First-principles data

In experiments on LaAlO3 (R-3c) at ambient pressure, the volume is 10.85 Å³/atom (diffraction). Calculations on rhombohedral lanthanum aluminate (R-3c) (at 2 GPa) with PET-MAD-S 1.6 (machine-learned potential) yield a volume of 10.7 Å³/atom.
Calculations on Ga6NP5 (C222) with GFN1-xTB (tight binding) yield a bulk modulus of 71 GPa.
Calculations on delafossite AuAlO2 (R-3m) with PBEsol (remark: doubtful) yield a density of states within about 0.2 eV of the Fermi level of 0.044 states/eV per atom.
Calculations on InGa2N3 (Cmc21) (-1.5% uniaxial strain along [100], other dimensions held) with PET-OMAD-S (machine-learned potential) yield an energy relative to the unstrained cell of 2.533 meV/atom and a uniaxial stress, positive in tension of -4.320 GPa.